Computed values

BiSbSe3, two-dimensional structure; GGA-PBEsol; ionization energy: 5.63 eV
c-ZrO2, at 6 GPa; rigid-ion Morse (force field); volume: 10.8 Å³ per atom; vs lab value: ZrO2 (Fm-3m) at ambient pressure: volume = 11.34 Å³/atom (diffraction)
ordered W0.5Mo0.5S2, two-dimensional structure; DFT-LDA; mean distance to the nearest neighbour: 2.378 Å; height between the outermost atoms: 3.110 Å; lattice constant a: 3.120 Å; lattice constant b: 5.404 Å; mean distance from the S site to its 3 nearest neighbours: 2.379 Å
Cd2NiH4 (Cmmm, #65); PET-OMat-S (machine-learned potential); formation energy: 0.16 eV per atom
LaMnCo (Imma, #74); GGA-PBE; formation energy: 0.04 eV per atom
YAlO3 (R-3c, #167), +0.5% biaxial strain in the (0001) plane; GGA-PBE; calculated smallest direct gap: 5.105 eV
LaNiGa (P21/c); GGA-PBE; formation energy: -0.59 eV per atom
CaHfB4C4 (P4/m, #83); MACE-MPA-0 (machine-learned potential); bulk modulus: 212 GPa
InGa2PAs2 (P3m1, #156), +2% uniaxial strain along [11-20]; GGA-PBE; lattice constant a: 4.109 Å; lattice constant c: 10.09 Å; density: 4.833 g/cm³; mean distance to the nearest neighbour: 2.495 Å; shortest distance from In to its first shell of neighbours: 2.579 Å; longest distance from In to its first shell of neighbours: 2.603 Å
L12 AuCu3, at 16 GPa; GGA-PBE; density of states within about 0.2 eV of the Fermi level: 0.230 states/eV per atom; mean Fermi velocity: 8.978 10⁵ m/s
Sc2InAlO6 (R3), on the lattice of Sc2GaAlO6; r2SCANh; calculated band gap: 5.76 eV
Mn2Fe3Ni5 (P2/m), +3% biaxial strain in the (001) plane; GGA-PBE; volume: 12.1 Å³ per atom
Ge2N2O (Cmc2_1, #36); HSE06@PBE; calculated smallest direct gap: 4.263 eV
ReTe2 (Pnma, #62); PBE+D3(BJ); density of states within about 0.4 eV of the Fermi level: 0.550 states/eV per atom
Ni (Im-3m, #229), at 2.5 GPa; WC; density of states within about 0.2 eV of the Fermi level: 1.779 states/eV per atom; mean Fermi velocity: 2.998 10⁵ m/s
FeCoSn2 (P6/mmm, #191), +1.2% biaxial strain in the (0001) plane; MACE-MPA-0 (machine-learned potential); volume: 17.7 Å³ per atom
Zr3Ti3WN7 (Cm, #8); r²SCAN (remark: doubtful: it includes the strain energy of another functional's geometry); formation energy: -1.64 eV per atom
CdZn6Se3Te4 (R3m, #160), +2% biaxial strain in the (0001) plane; GGA-PBEsol; calculated band gap: 0.18 eV
TaMo3N4 (R-3m, #166); r²SCAN; density of states within about 0.2 eV of the Fermi level: 0.618 states/eV per atom
Pt3NiGeSi3 (Pm, #6), at 16 GPa; GGA-PBE; volume: 13.8 Å³ per atom
ordered Ba0.5Sr0.5Hf0.5Ti0.5O3 (F-43m, #216), -2.4% biaxial strain in the (001) plane; GGA-PBEsol (remark: doubtful); energy relative to the unstrained cell: 20.31 meV/atom
Bi2O2S (I4/mmm, #139); MACE-MPA-0 (machine-learned potential); volume: 17.9 Å³ per atom
alpha-Si3N4, -1% biaxial strain in the (0001) plane; GGA-PBEsol; electron effective mass: 0.68 electron masses; vs lab value: Si3N4 (amorphous): electron mass = 0.5 m_e (film, approximate value)
CuSbS2 (R3m), at 8 GPa; SevenNet-0 (machine-learned potential); volume: 19.9 Å³ per atom; vs lab value: CuSbS2 (Pnma) at ambient pressure: volume = 20.70 Å³/atom (diffraction)
MoSe2, two-dimensional structure, +2% uniaxial strain in its plane, at right angles to a shortest lattice vector; optB86b-vdW; lowest optical phonon at the zone centre (negative if imaginary): 161.9 cm⁻¹
B2NAs (P-4m2, #115), -0.5% uniaxial strain along [001]; GGA-PBE; mean transverse strain: 0.107 %
AlBP2 (P-3m1); r2SCAN+rVV10; density: 2.998 g/cm³; mean distance to the nearest neighbour: 2.183 Å; lattice constant a: 3.193 Å; lattice constant c: 12.51 Å; mean distance from the P site to its first shell of neighbours: 2.507 Å
ordered Mg0.5Zn0.5O (Cm, #8), Cm order with 44% unlike pairs; GGA-PBEsol; formation energy: -2.10 eV per atom
Pd3Mn (Pm-3m, #221), on the lattice of Ni3Mn; r²SCAN; calculated band gap: 0.00 eV
Al2O3 (R-3, #148), +1% uniaxial strain along [0001]; GGA-PBEsol; lattice constant a: 4.810 Å; lattice constant c: 13.57 Å; density: 3.735 g/cm³; mean distance to the nearest neighbour: 1.856 Å; shortest distance from O to its first shell of neighbours: 1.839 Å; longest distance from O to its first shell of neighbours: 2.008 Å; vs lab value: unstrained Al2O3 (hexagonal, R-3c): density = 3.99 g/cm³ (298 K)
L12 FeNi3 (Pm-3m), +1.5% uniaxial strain along [001]; GGA-PBEsol; density: 9.039 g/cm³; mean distance to the nearest neighbour: 2.453 Å; shortest distance from Fe to its first shell of neighbours: 2.453 Å; longest distance from Fe to its first shell of neighbours: 2.478 Å; mean transverse strain: -0.514 %
TiPtSe4 (P-3m1, #164), +2% biaxial strain in the (0001) plane; DFT-LDA; density of states within about 0.2 eV of the Fermi level: 0.336 states/eV per atom